[r²SCAN] TiGeF6 (P1), (001) surface: surface formation energy = 0.06 J m-2
[r²SCAN] Y₂Po₃ (Fddd): calculated E_gap = 0.72 eV
[G₀W₀@r2SCAN] AlNaSi₂N₄ (Pc): calculated G₀W₀ quasiparticle band gap = 5.54 eV
[r²SCAN] GaAgOS (P2₁/c), (110) surface: surface formation energy = 0.34 J m-2
[r2SCAN+U] nickel orthosilicate olivine, (100) surface: H₂O adsorption energy at a metal or metalloid cation site = -1.15 eV, NH₃ adsorption energy at a metal or metalloid cation site = -1.34 eV, relative energy of adsorption ΔEad(H₂O) − ΔEad(NH₃) at a surface metal or metalloid ion = 0.18 eV
[r2SCAN+U] Li₃VO₄ (lithium orthovanadate) (P4̄3m): magnetic moment = 0.00 μ_B/atom
[LDA] Al₂In₂Zn₃CdAs₄S₄ (P1): mass per unit volume = 4.79 g cm⁻³, E_compound − E_competing phases = 41 meV/atom
[r²SCAN] Al₁₀Sr₃Si₂ (C2/m): bulk elastic modulus = 60 GPa
[r2SCAN+rVV10] PbCdBr4 (P212121): magnetic moment = 0.00 μ_B/atom
[HSE06] Zn4Be6Ge3Si7N20 (Pc): calculated E_gap = 5.57 eV
[r²SCAN] CsBa2CaGe4 (Pmmn): ΔHf = -0.56 eV/atom
[HSE06] BeAl₂O₄ (beryllium aluminate) (Pnma): calculated E_gap = 8.33 eV [experiment: band gap = 9.0 eV (approximate value)]
[revTPSS] InPt₄Sb₃ (P6₃/mmc): volume = 20.5 Å³/atom
[RPBE] Sn₆Pd₂Ni (P3̄m1), (0001) surface: carbon adsorption energy calculated with the RPBE functional = 4.49 eV, E_ads of CH₃ (RPBE) = 0.90 eV, E_ads(C) − E_ads(CH₃) (RPBE) = 3.59 eV
[r²SCAN] Nb₂TiSr₂TlRbO₁₀ (Cc): ΔHf = -2.92 eV/atom
[r²SCAN] ZnAu2SiSe4 (I-4): ΔHf = -0.30 eV/atom
[r²SCAN] MoTa₂N₃ (P6̄2m): mass per unit volume = 13.10 g cm⁻³, E_compound − E_competing phases = 66 meV/atom, cohesive energy (E_coh) = 7.01 eV/atom, Fermi-level density of states = 0.47 per eV per atom
[r2SCAN+U] fresnoite-type V₃K₂O₈: calculated smallest valence-to-conduction band separation at the same k-point = 1.65 eV [experiment: optical gap = 0.5 eV (in the basal plane, ab-plane reflectance with Kramers-Kronig analysis)]
[BEEF-vdW, on RPBE's structures] Sn₃Pt₂Mg (Pn3̄m), (111) surface, slab: large: adsorption energy ΔE_O calculated with the BEEF-vdW functional = 0.48 eV, ΔE_CO* (BEEF-vdW) = -0.47 eV, ΔE_O* − ΔE_CO* (BEEF-vdW) = 0.94 eV
[HSE06 with spin-orbit coupling] PbSrSIF (P4/nmm): ΔEg (smallest vertical gap minus band gap, HSE06 with SOC) = 0.00 eV
[r²SCAN] Zr3NbO (Pm-3m): magnetic moment = 0.00 μ_B/atom
[r²SCAN] Ni₅BaGe₃ (Cmcm): magnetic moment = 0.00 μ_B/atom
[r²SCAN] ordered HfGe₀.₁₂₅Si₀.₈₇₅ (Pm): volume = 17.1 Å³/atom
[HSE06] LiGaS₂ (lithium thiogallate) (P4̄m2): calculated smallest valence-to-conduction band separation at the same k-point = 3.43 eV [experiment: LiGaS2 (Pna21): band gap = 4.15 eV]
[r2SCAN+U] NiMn2TiO6 (R3): calculated E_gap = 1.04 eV
[HSE06+D3] SbAsTe₃ (C2/m): calculated smallest valence-to-conduction band separation at the same k-point = 0.55 eV, mass per unit volume = 6.71 g cm⁻³, E_compound − E_competing phases = 22 meV/atom
[r2SCAN+U] TiGeVO₆ (P4₂nm): shear modulus of elasticity = 129 GPa, elastic modulus (E) = 327 GPa
[HSE06] SrYMgTaO6 (Pc): calculated E_gap = 6.01 eV
[r²SCAN] perovskite gadolinium orthogallate: ΔHf = -2.94 eV/atom
[r²SCAN] Pb₅Rh₂LiK (I4/mcm), face: (0 0 1) (remark: with most of the surface rearranged): average surface energy γ_avg of the Wulff particle = 0.33 J m-2, flatness of the equilibrium crystal habit = 1.14, elongation of the Wulff polyhedron = 1, sphericity (Wulff construction) = 0.90, 5 nm particle formation energy = -0.125 eV/atom, area fraction of {001} facets in the Wulff shape = 15 %
[HSE06+D3] GeSi₁₁C₁₂ (P31m): volume = 10.2 Å³/atom
[HSE06] Al₂MgON₂HF (P3̄m1): calculated smallest valence-to-conduction band separation at the same k-point = 0.47 eV